{"compound": "SnGe₂SiO₈", "space_group": "C2/m", "system": "Cl-on-O substitution (Cl_O) (next to 2 Ge and 1 Si), 12.5% Cl", "method": "r²SCAN", "remark": "doubtful", "cell spin magnetic moment [μB]": 0.104, "largest local magnetic moment (spin contribution) [μB]": 0.041}
{"compound": "Li₄Cd₂SiGeO₈", "space_group": "C2", "method": "DFT-LDA", "remark": "doubtful", "harmonic mean of the directional hole effective masses [m_0]": 2.910}
{"compound": "wurtzite AlAs", "system": "neutral Cu interstitial (Cuᵢ), 36-atom cell", "method": "GGA-PBEsol", "maximum host-atom displacement Δr_max [Å]": 0.073}
{"compound": "OsO₂", "space_group": "P4₂/mnm", "system": "vanadium-on-Os substitution, 1 in 8", "method": "revPBE", "N(E) within ~0.4 eV of EF [states/eV per atom]": 0.714}
{"compound": "δ-WN", "space_group": "P6̄m2", "system": "(112̄0) slab, 10.0 Å film", "method": "PET-OMAD-S (machine-learned potential)", "surface formation energy [J/m²]": 1.89}
{"compound": "hexagonal CdSe", "system": "neutral Se monovacancy (V_Se), 36-atom cell, Cd-rich", "method": "PET-OMat-S (machine-learned potential)", "E_form [eV]": 1.43}
{"compound": "Cs2TiBrICl4", "space_group": "I4mm", "method": "DFT-LDA", "harmonic mean of the directional hole effective masses [m_0]": 0.746, "E_mix (ref. Cs₂TiBrI₅ and Cs₂TiBrCl₅, both I4mm) [meV per atom]": 8.099}
{"compound": "ZrSi₄GeN₈", "space_group": "I4̄", "method": "GFN1-xTB (tight binding)", "effective mass of electrons [m_0]": 4.13}
{"compound": "ZrSi₃O₈", "space_group": "Cmmm", "system": "(010) slab, 9.5 Å film", "method": "GGA-PBEsol", "calculated energy gap [eV]": 2.26}
{"compound": "cubic Y₂O₃", "space_group": "Ia3̄", "system": "neutral Y monovacancy (V_Y) (site 1 of 2), 40-atom cell", "method": "WC", "cell spin magnetic moment [μB]": 3, "largest local magnetic moment (spin contribution) [μB]": 0.373}
{"compound": "SnO₂", "space_group": "P4₂/nmc", "system": "(100) slab, 14.4 Å film", "method": "RPBE", "remark": "doubtful: it includes the strain energy of another functional's geometry", "surface formation energy [J/m²]": 0.55}
{"compound": "Li2AuSn", "space_group": "F-43m", "system": "(110) surface, 9.1 Å film", "method": "PET-OMat-S (machine-learned potential)", "surface formation energy [J/m²]": 0.61}
{"compound": "K₄HfCS₆", "space_group": "Imm2", "system": "(010) slab, 11.3 Å film", "method": "HSE06@PBE", "EA [eV]": 2.70}
{"compound": "ordered In₀.₅Ga₀.₅Bi", "space_group": "P4̄m2", "method": "GGA-PBEsol", "formation enthalpy [eV/atom]": 0.02}
{"compound": "WO₂", "space_group": "R3m", "system": "isolated sheet, 1 layer", "method": "HSE06@PBE", "remark": "doubtful: the step to a band edge, which was taken from another method's bands, may not hold here", "calculated energy gap [eV]": 2.29}
{"compound": "Hf3ZrC2Si2", "space_group": "Pm", "method": "r2SCAN+D3(BJ)", "remark": "doubtful: it includes the strain energy of another functional's geometry", "E_mix (ref. Zr₂CSi and Hf₂CSi, both Pmc21) [meV per atom]": -0.213}
{"compound": "ScCoSi", "space_group": "Pnma", "system": "(010) slab, 8.0 Å film", "method": "r²SCAN", "N(E) within ~0.2 eV of EF [states/eV per atom]": 0.823}
{"compound": "ZrPtSe₄", "space_group": "P3̄m1", "system": "Al-on-Pt substitution (Al_Pt), 1 in 4", "method": "DFT-LDA", "remark": "doubtful: the average over energy may be far from the value at the Fermi level itself, and can even change the other way", "N(E) within ~0.4 eV of EF [states/eV per atom]": 0.296}
{"compound": "ordered InAs₀.₈Sb₀.₂", "space_group": "I4̄m2", "system": "(100) slab, 8.8 Å film", "method": "PBE+D3", "EA [eV]": 3.82}
{"compound": "stishovite (SiO₂)", "system": "(100) slab, 8.5 Å film", "method": "PBE0@PBE", "E_vac − E_VBM [eV]": 10.43, "measured": "SiO2 (amorphous): ionisation energy = 9.4 eV"}
{"compound": "orthorhombic ZnSiN2", "space_group": "Pna21", "method": "GGA-PBE", "remark": "doubtful: it includes the strain energy of another functional's geometry", "formation enthalpy [eV/atom]": -0.77}
{"compound": "rock-salt SrSe", "space_group": "Fm3̄m", "system": "neutral Se monovacancy (V_Se), 32-atom cell", "method": "PBE0", "calculated width of the largest electronic gap close to EF [eV]": 2.241, "calculated highest occupied to lowest unoccupied eigenvalue gap [eV]": 1.389, "measured": "undoped SrSe (NaCl type, Fm-3m): band gap = 3.81 eV (single crystal, 2 K, indirect, X conduction band to Γ valence band)"}
{"compound": "B₂NP", "space_group": "R3m", "system": "neutral antisite B on the N sublattice (B_N), 28-atom cell, from the pure elements", "method": "PET-OMat-S (machine-learned potential)", "E_form [eV]": 2.36}
{"compound": "hcp Mg", "space_group": "P63/mmc", "method": "CHGNet 0.3.0 (machine-learned potential)", "volume [Å^3/atom]": 22.8, "measured": "volume = 23.24 Å³/atom (diffraction)"}